Benchmark for C4H6O (C2/c)

Volume. Measurements give 9.19 Å³/atom (200 K, diffraction). Calculations give 7.933 Å³/atom with SCAN+rVV10, 8.823 Å³/atom with HSE06+D3(BJ) and 7.346 Å³/atom with LDA.